Calculated properties

rock-salt tin selenide (space group Fm-3m), +0.75% uniaxial strain along [001] by GGA-PBE -> mean atomic volume 28 Å^3/atom [experimental value: unstrained SnSe (Fm-3m): volume 27.27 Å³/atom (diffraction)]
Sr2PbHfO6 (space group Fm-3m) by DFT-LDA -> calculated band gap Eg 2.7 eV
Cu3V2Sb4 (space group P63/mmc), -1.5% uniaxial strain along [1-100] by r2SCAN meta-GGA -> electronic DOS in a window of about ±0.4 eV centered on the Fermi energy 0.428 states/eV per atom, elastic strain energy 2.264 meV atom⁻¹, uniaxial stress σ (positive in tension) -2.501 GPa
SrFe2PbO6 (space group P4/mmm) by DFT-LDA -> mean atomic volume 11 Å^3/atom